According to LAK, HfNb2TiO8 (Cmm2, No. 35) (+4.5% biaxial strain in the (010) plane) has a spin polarization near EF of 85.51 % and a maximum site-projected spin moment of 0.814 μ_B.
At the GGA-PBE level, BaCaMn2Bi4 (P4mm, No. 99) (+2% biaxial strain in the (100) plane) (remark: not the ground state) shows a spin polarization near EF of -18.83 % and a maximum site-projected spin moment of 3.885 μ_B.
According to GGA-PBEsol, CoTi (Pm-3m, No. 221) (remark: doubtful) has a spin polarization near EF of 5.23 %, a Hill shear modulus of 52.98 GPa, a VRH Young's modulus of 144.8 GPa and a maximum site-projected spin moment of 0.589 μ_B. In experiments on it, the shear modulus is 54 GPa and the Young's modulus is 143 GPa.
At the LDA (VWN) level, TaWCrN3 (P3m1, No. 156) (remark: doubtful: the result may owe much to the strain of another method's geometry) shows a spin polarization near EF of 67.39 % and a maximum site-projected spin moment of 1.334 μ_B.
At the GGA-PBE level, manganese ditelluride (MnTe2) (Pa-3, No. 205) (on the lattice of RuTe2) shows a spin polarization near EF of -34.01 % and a maximum site-projected spin moment of 2.857 μ_B. In the lab, unstrained MnTe2 (Pa-3) shows an ordered moment of 4.28 μB (for Mn, at 4 K).
At the GGA-PBEsol level, VNbO4 (I-4m2) (remark: doubtful) shows a spin polarization near EF of 89.72 % and a maximum site-projected spin moment of 1.646 μ_B.
At the GGA-PBEsol level, KCuVN2 (P-4m2, No. 115) (-1% biaxial strain in the (001) plane) (remark: doubtful) shows a spin polarization near EF of 15.16 % and a maximum site-projected spin moment of 0.675 μ_B.
At the GGA-PBEsol level, Li6CoSn2 (P-62m, No. 189) (on the lattice of Li6CoBi2) shows a spin polarization near EF of -62.40 % and a maximum site-projected spin moment of 1.429 μ_B.
At the r2SCAN+rVV10 level, MoTiS3Te (P3m1, No. 156) (remark: doubtful) shows a spin polarization near EF of 62.49 %.
At the GGA-PBE level, cubic perovskite BaRuO3 (Pm-3m) (+2% uniaxial strain along [111]) shows a spin polarization near EF of -1.25 %.
At the GGA-PBE level, ZrVH4 (C2/m, No. 12) (on the lattice of ZrTiH4) (remark: doubtful) shows a spin polarization near EF of 28.18 %.
At the r2SCAN+rVV10 level, Co4FePt3 (I4/mmm) (remark: doubtful) shows a spin polarization near EF of -70.51 %.